crystal	space group	case	measured	method	volume [Å³/atom]
triclinic SnPbAuI₇	P1, no. 1	-	-	PET-OMAD-S (machine-learned potential)	37.3
AuInTe4	C2/m	-1.5% biaxial strain in the (001) plane	-	PET-OMat-S (machine-learned potential)	30.4
orthorhombic selenium(IV) oxide	Ama2, no. 40	-	SeO2 (P42/mbc): volume = 14.75 Å³/atom (286 K, diffraction)	GGA-PBEsol	15.0
Tl3AsO4	P63	-	-	GGA-PBEsol	21.0
tetragonal CdBeSe₂	I-42d, no. 122	-	-	r2SCAN meta-GGA	22.2
stannite Cu₂CdSiTe₄	I-42m, no. 121	(110)-plane biaxial strain: +3%	-	HSE06 hybrid DFT	29.4
tetragonal ordered TiPtGe₀.₅Si₀.₅	P-4m2, no. 115	-	-	TPSS	17.2
rhombohedral ordered AlAs₀.₆Sb₀.₄	R3m, no. 160	-	-	PBE0	25.4
rhombohedral RaPdBr₆	R-3m, no. 166	-	-	SOGGA	29.3
rhombohedral KAuCl₂	R-3m, no. 166	-	-	DFT-LDA	34.0
tetragonal MgMoAu₂	P4/mmm, no. 123	-	-	PET-OMat-S (machine-learned potential)	17.1
orthorhombic B₃AlP₃As	Amm2, no. 38	under an applied pressure of 1.5 GPa	-	SevenNet-l3i5 (machine-learned potential)	13.6
BaAg2	P6/mmm	-	BaAg2 (Imma): volume = 27.99 Å³/atom (293 K, diffraction)	MACE-MPA-0 (machine-learned potential)	30.9
rhombohedral Pb₂SnCl₆	R-3m, no. 166	-	-	rVV10	30.3
triclinic NaAg₂BiBr₃Cl₃	P1, no. 1	-	-	PET-MAD-S 1.6 (machine-learned potential)	28.3
Al4AsSb3	Amm2	at 2 GPa	-	r2SCAN meta-GGA	26.9
orthorhombic TaWNi	Ima2, no. 46	-	-	GGA-PBEsol	14.5
hexagonal SrCuSi	P6₃/mmc, no. 194	-	-	PET-OMAD-S (machine-learned potential)	22.0
TaNbAsP	Pmm2	-3% biaxial strain in the (001) plane	-	GGA-PBEsol	15.8
NiO	R-3m	-3% uniaxial strain along [1-100]	unstrained NiO (Fm-3m): volume = 9.11 Å³/atom (diffraction)	HSE06 hybrid DFT	9.0
KScMnCl6	P312	-	-	GGA-PBEsol	27.6
delafossite PdCoO₂	-	(10-10)-plane biaxial strain: +1.6%	-	optB88-vdW	10.8
monoclinic Ta₂Nb₃W	Cm, no. 8	-	-	optPBE-vdW	17.9
hexagonal Ca₃BSbO₃	P6₃/mmc, no. 194	-	-	GGA-PBEsol	17.9
WCuAl4	I4/mmm	-	-	GGA-PBEsol	17.5
MgIn2SiO6	R-3	-	-	SevenNet-l3i5+D3(BJ) (machine-learned potential)	10.4
tetragonal lithium tetraiodoaluminate	I-4, no. 82	(100)-plane biaxial strain: -0.5%	-	r2SCAN meta-GGA	41.1
orthorhombic scandium monogermanide	Cmcm, no. 63	-	-	GGA-PBEsol	18.6
α-lanthanum disulfide	P2₁/c, no. 14	-	LaS2 (Pnma): volume = 22.93 Å³/atom (diffraction)	r2SCAN meta-GGA	23.4
orthorhombic CaMgH₂N₂	Pnnm, no. 58	-	-	HSE06 hybrid DFT	9.4
orthorhombic ordered Rb₀.₇₅Na₀.₂₅HPo	Imm2, no. 44	-	-	PET-MAD-S 1.6 (machine-learned potential)	32.2
rhombohedral Ba₂NiCu	R3m, no. 160	-	-	r2SCAN meta-GGA	34.3